Computed values

Compound	Space group	Case	Method	Calculated band gap [eV]	expt.
CsPdBr₃	C2/m	-	HSE12+SOC	3.12	-
NiAs-type NbS	P6₃/mmc	(101̄0) surface, 11.3 Å film	HSE12s	0.00	-
Ca₂Zr₃O₈	C2/m	(100) surface, 15.7 Å film	DFT (PBEsol)	3.67	-
InN	-	(101̄0) surface, 9.2 Å film	DFT (PBEsol)	0.34	bulk InN (P63mc): band gap = 0.7 eV (photoluminescence)
Ag₂Nb₃Se₆Te	Amm2	(010) surface, 15.2 Å film	BEEF-vdW	0.00	-
Pb₄GeTe₅	I4	-	HSEsol	1.22	-
Ti₃AuAl₂	Cmmm	(010) surface, 5.9 Å film	HSE06 hybrid DFT	0.00	-
ZnHgSSe	Cc	-	HSE06 hybrid DFT	1.31	-
Mn₃Sn	P6₃/mmc	(101̄0) surface, 13.9 Å film	HSE06 hybrid DFT	0.00	-
Pd6NiAl2	Fmmm	(010) surface, 10.3 Å film	DFT (PBEsol)	0.00	-
Pd₂AuCu₂	-	thin film exposing the (001) face, about 9 Å thick ({110} on the underlying tetragonal axes), with Pt for the outermost Pd	HSEsol	0.00	-
Hf₂ZnC	R3̄m	-	MS-B86bl	0.00	-